| crystal | space group | case | theory | remark | magnetization M [μ_B/atom] | expt. |
|---|---|---|---|---|---|---|
| Nb5WMn4 | P4/mmm | (110)-oriented surface, 8.7 Å film | HSE06 | - | 0.7 | - |
| tolbachite (CuCl2) | - | 2D slab, 1 layer | LDA | - | 0.3 | - |
| CeAgAs2 | P4/nmm | - | optPBE-vdW | - | 0.1 | CeAgAs2 (orthorhombic ordered variant of HfCuSi2 type, Pbcm): saturation moment per atom = 0.3 μB (single crystal, in a saturating field, 2 K, isothermal magnetisation) |
| Co4NiCu2 | C2/m | - | HSE06 | - | 1.3 | - |
| Cu2Fe2Co2SnGe3 | Pmm2 | - | AM05 | - | 0.1 | - |
| BaMnPtO6 | P312 | (11-20)-oriented surface, 7.7 Å film | HSE06 | - | 0.2 | - |
| Y2CoAl | P4/mmm | (110)-oriented surface, 4.8 Å film | r²SCAN | - | 0.0 | - |
| FePt4Pd | P4/mmm | - | r²SCAN | - | 0.7 | - |
| CuZrF6 | C2/m | (001)-oriented surface, 4.1 Å film | PBEsol+SOC | - | 0.1 | - |
| Mn2HfWO8 | Cmmm | (010) surface, 10.5 Å film | LDA+U | not the ground state | 0.7 | - |
| Fe2CoNi | R3m | (11-20) surface, 6.2 Å film | HISS | - | 2.3 | - |
| PdNiF6 | R-3 | (10-10)-oriented surface, 4.3 Å film | PBEsol | - | 0.4 | - |
| GdCu2In | Fm-3m | - | N12 | - | 1.7 | - |
| U2O2Te | I4/mmm | (101)-oriented surface, 11.1 Å film | PBEsol | - | 1.2 | - |
| FePdNi3 | P-1 | (001)-oriented surface, 10.7 Å film | r²SCAN | - | 1.2 | - |
| CrSnO4 | I-4m2 | - | HSE06 | - | 0.3 | - |